LDA (VWN) run on PtNbS₃Se (P3m1) finished: N(E) within ~0.2 eV of EF = 0.729 states/eV per atom
SCAN run on LaAlCO (P63mc) finished: atomic volume = 15.3 Å³ per atom
r2SCAN+D3(BJ) run on HfSnO4 (C2/m) (remark: without LO-TO splitting) finished: highest phonon wavenumber at q = 0 (without LO–TO splitting) = 631 1/cm
PBEsol run on ordered CuGaTe₀.₅Se₁.₅ (C2) finished: atomic volume = 22.8 Å³ per atom
r2SCANh+SOC run on AlGa₂B₂P₅ (Cm) finished: calculated band gap = 1.29 eV
PET-MAD-S 1.6 (machine-learned potential) run on ordered Cd₀.₂₅Hg₀.₇₅Se₀.₇₅Te₀.₂₅ (R3m) finished: bulk modulus = 44 GPa
PBEsol run on Rb₂LiBi intermetallic (Cmcm) finished: calculated Eg^dir = 0.534 eV
MACE-MPA-0 (machine-learned potential) run on Zr6MnFe2Rh3 (Cmmm) finished: polycrystalline shear wave velocity = 2.404 km s⁻¹, Debye characteristic temperature from elastic data = 313.4 K
r2SCAN run on ordered GaP₀.₅As₀.₅ (P3m1), +1% biaxial strain in the (0001) plane, other dimensions held finished: total energy per atom referenced to zero strain = 2.530 meV per atom, mean in-plane normal stress in the tension-positive convention = 1.982 GPa
PET-OMAD-S (machine-learned potential) run on Ti₆PtAg intermetallic (Pm-3) finished: bulk modulus = 135 GPa
PET-MAD-S 1.6 (machine-learned potential) run on nickel monosilicide (NiSi) (I4₁/amd) finished: atomic volume = 10.9 Å³ per atom; vs observed: NiSi (Pnma): volume = 12.15 Å³/atom (diffraction)
LDA run on Mn5Al (P4/mmm) (remark: doubtful) finished: net magnetic moment μ = 0.35 μ_B/atom
PBEsol run on Rh₂IrRuCa₄N₄ (Fmmm) finished: bulk modulus = 120 GPa
HSE06 run on TiSi₅C₆ (P3m1) finished: bulk modulus = 220 GPa
PBEsol run on ordered Mg₀.₂₅Hg₀.₂₅Zn₀.₅Te (P3m1) finished: Debye characteristic temperature from elastic data = 178.9 K
HSE06 run on tungsten iron silicide (WFe₃Si₂) (P4/mmm) (remark: without LO-TO splitting) finished: highest phonon wavenumber at q = 0 (without LO–TO splitting) = 479 1/cm